{"formula": "WVC2", "sg": "Pmm2", "case": "-0.75% biaxial strain in the (100) plane", "xc": "vdW-DF-C09", "DOS within ~0.2 eV of E_F [states/eV per atom]": 0.708, "mean Fermi velocity ⟨v_F⟩ [10⁵ m/s]": 3.121, "elastic strain energy [meV per atom]": 2.296, "⟨σ_∥⟩ (tension positive) [GPa]": -5.461}
{"formula": "xenotime yttrium phosphate", "sg": "I41/amd", "case": "on the lattice of LuPO4", "xc": "HSE06@PBE", "theoretical E_g [eV]": 8.24, "experimental value": "unstrained YPO4 (I41/amd): optical gap 8.55 eV (powder, 7 K, exciton peak in VUV luminescence excitation spectrum)"}